| compound | symmetry | case | method | theoretical band-gap energy [eV] | experiment |
|---|---|---|---|---|---|
| HfSnZr$_{2}$S$_{8}$ | No. 10 | - | rev-vdW-DF2 | 0.00 | - |
| CuFe (11$\bar{2}$0) | No. 166 | 8.7 Å thick film | PBEsol | 0.00 | - |
| α-Ga2O3 | R-3c | - | PBE0@PBE | 5.18 | band gap 5.1 eV (α, corundum) |
| SnSSe | No. 12 | isolated sheet, 1 monolayer | HSE06 | 1.54 | SnSSe (alloy, P-3m1): band gap 1.59 eV (nanostructure, diffuse reflectance) |
| InGaN2 | R-3m | (010) surface, 6.4 Å film | PBEsol | 0.00 | In0.5Ga0.5N (alloy, wurtzite, P63mc): band gap 1.75 eV (film, 295 K, optical absorption) |
| NiS$_{2}$ (001) | No. 62 | 11.1 Å thick film | WC | 0.00 | bulk NiS2 (vaesite, Pa-3): band gap 0.27 eV (300 K, approximate value) |
| Sn$_{2}$GeTe$_{6}$ | - | isolated sheet | LDA | 0.00 | - |
| alpha-cristobalite SiO$_{2}$ | - | - | HSE06@PBE | 7.41 | SiO2 (phase not stated): band gap 9.1 eV (298 K) |
| In$_{2}$GaAl$_{2}$Sb$_{5}$ (100) | No. 44 | 9.1 Å thick film | PBE | 0.84 | - |
| beta-Si3N4 | P63/m | (0001) surface, 4.4 Å film | HSE06@PBE | 2.62 | bulk Si3N4 (amorphous): band gap 5.0 eV (stoichiometric) |
| BN | F-43m | (110) surface, 11.5 Å film | PBE | 2.51 | bulk BN (zincblende, F-43m): band gap 6.4 eV (300 K, indirect) |
| AlBN$_{2}$ | No. 115 | - | GW (G0W0 from PBE) | 4.56 | - |
| ordered GaP$_{0.5}$Sb$_{0.5}$ (11$\bar{2}$0) | No. 160 | 6.2 Å thick film | PBE | 0.18 | - |
| SrCl2 | - | (010) film, about 13 Å thick, with Br for the outermost Cl | HSE06 | 5.76 | - |
| Y$_{3}$Ag$_{2}$ | - | (100)-oriented slab, thickness: approx. 8 Å | PBEsol | 0.00 | - |
| tetragonal PtS | - | - | HSE06 | 1.48 | optical gap 0.8 eV (298 K) |
| TaNb2C3 | P-3m1 | (10-10) surface, 5.5 Å film | PBE | 0.00 | - |
| ZrSiC$_{2}$ (11$\bar{2}$0) | No. 186 | 5.0 Å thick film | HSE06@PBE | 0.82 | - |
| ordered Zr$_{0.5}$Ti$_{0.5}$N (11$\bar{2}$0) | No. 166 | 7.8 Å thick film | LDA | 0.00 | - |
| Cr$_{3}$CuC | No. 221 | - | r²SCAN | 0.00 | - |
| MgZn2Te3 | Imm2 | (100) surface, 6.5 Å film | PBEsol | 1.69 | - |
| Ge$_{3}$C (11$\bar{2}$0) | No. 160 | 3.7 Å thick film | PBEsol | 0.49 | - |
| ordered Mo$_{0.25}$W$_{0.75}$Se$_{3}$ | No. 75 | - | HSEsol | 0.60 | - |
| YSn$_{3}$ | No. 221 | - | RPBE | 0.00 | - |
| LiAgF$_{2}$ (110) | No. 31 | 8.5 Å thick film | HSEsol | 3.20 | - |
| CaSrO4 | I422 | (100) surface, 12.1 Å film | r2SCAN+D3(BJ) | 2.93 | - |
| LaYO$_{2}$I$_{2}$ | No. 74 | - | HSE03 | 4.38 | - |
| B1 NaF | - | - | HSE06@PBE | 8.25 | band gap 11.5 eV |
| NbW3Te6S2 | - | sheet | r2SCAN+rVV10 | 0.00 | - |
| HfSnO4 | Cmmm | - | HSE06@PBE | 3.94 | - |
| MnVN$_{2}$ | No. 166 | - | revPBE | 0.00 | - |
| L10 IrV (110) | - | 5.8 Å thick film | PBEsol | 0.00 | - |